Computed values

HSE12s gives the (11-20) surface of Co4PtNi [P6/mmm] (8.0 Å film) a calculated band gap of 0.00 eV. LDA predicts that tetragonal SrNiAgGe [P4/nmm, no. 129] has a calculated band gap of 0.00 eV. optB88-vdW predicts that a (11-20)-oriented surface of rhombohedral YRhAl4Ge2 [R-3m, no. 166] (8.2-Å-thick slab) has a calculated band gap of 0.00 eV. HSE06 gives a (10-10)-oriented surface of rhombohedral Sc4RhPd2Ga [R-3m, no. 166] (6.7-Å-thick slab) a calculated band gap of 0.00 eV. HSEsol gives KLi2AcBi2 [P-3m1] a calculated band gap of 1.03 eV. r2SCAN+D3(BJ)-ATM+SOC gives a sheet of TaMoSe4 [Pm] (2 layers) a calculated band gap of 0.00 eV. PBEsol+DMFT predicts that a (100)-oriented surface of monoclinic Ru2Co3 [C2/m, no. 12] (3.6-Å-thick slab) has a calculated band gap of 0.00 eV. r2SCAN+rVV10 predicts that tetragonal Ta4CoAl [P4/mcc, no. 124] has a calculated band gap of 0.00 eV. LDA predicts that the (110) surface of Ti3Cu2 [I4/mmm] (6.5 Å film) has a calculated band gap of 0.00 eV. HSE12s predicts that a (100)-oriented surface of tetragonal RbKCaH4 [I4mm, no. 107] (6.6-Å-thick slab) has a calculated band gap of 3.83 eV. HSE06 predicts that a (100)-oriented surface of orthorhombic InGaNSb [Pmn21, no. 31] (9.6-Å-thick slab) has a calculated band gap of 0.92 eV. WC gives orthorhombic Y2LuNi3In3 [Amm2, no. 38] a calculated band gap of 0.00 eV. r2SCAN gives Ga8P4AsNSb2 [Cm] a calculated band gap of 0.00 eV. PBEsol+DMFT predicts that MoNi2 [Cmcm] has a calculated band gap of 0.00 eV. HSE06 gives MoP2 [P21] a calculated band gap of 0.00 eV. When MoP2 (orthorhombic Cmc21) is measured, the band gap is 0 eV (metallic, no gap). vdW-DF3-opt1 predicts that a (100)-oriented surface of monoclinic ScCuSSe [C2/m, no. 12] (6.2-Å-thick slab) has a calculated band gap of 0.76 eV. RS-DDH predicts that LaBiO2Te [Fmm2] has a calculated band gap of 1.40 eV. HISS predicts that the (100) surface of SnGeSSe [Pmmn] (4.0 Å film) has a calculated band gap of 1.86 eV. r2SCAN predicts that tetragonal AuCu2Al3 [P4/mmm, no. 123] has a calculated band gap of 0.00 eV. HSE06 predicts that a (100)-oriented surface of orthorhombic SrAu2SnS4 [I222, no. 23] (6.5-Å-thick slab) has a calculated band gap of 3.30 eV. HISS gives orthorhombic MoPtNi6 [Fmmm, no. 69] a calculated band gap of 0.00 eV. HSE06 predicts that CaMg3Nb2N6 [P1] has a calculated band gap of 2.28 eV. HSE06 gives Cs2IrClBr5 [I4mm] (remark: doubtful) a calculated band gap of 0.91 eV. HSE06+D3 gives a freestanding sheet of rhombohedral CdAt2 [R-3m, no. 166] (thickness of 4 layers) a calculated band gap of 2.34 eV. HSE06 gives monoclinic RuOsPO5 [C2/c, no. 15] a calculated band gap of 0.00 eV. PBEsol predicts that a (001)-oriented surface of orthorhombic ZrIr2Si [Cmcm, no. 63] (13.8-Å-thick slab) has a calculated band gap of 0.00 eV. HISS predicts that rhombohedral Y3Se2 [R-3c, no. 167] has a calculated band gap of 0.00 eV. PBEsol+SOC gives the (101) surface of Fe2Ir3Zn [P4/mmm] (5.2 Å film) a calculated band gap of 0.00 eV. HSE06 predicts that the (110) surface of TiCoNiZn [F-43m] (6.1 Å film) has a calculated band gap of 0.00 eV. PBEsol predicts that a (001)-oriented surface of tetragonal Zr4Al [I4/m, no. 87] (8.5-Å-thick slab) has a calculated band gap of 0.00 eV. r2SCAN predicts that the (11-20) surface of Ni2AgIn2 [P3m1] (4.3 Å film) has a calculated band gap of 0.00 eV. r2SCAN predicts that the (010) surface of HfNb11 [Cmmm] (20.9 Å film) has a calculated band gap of 0.00 eV.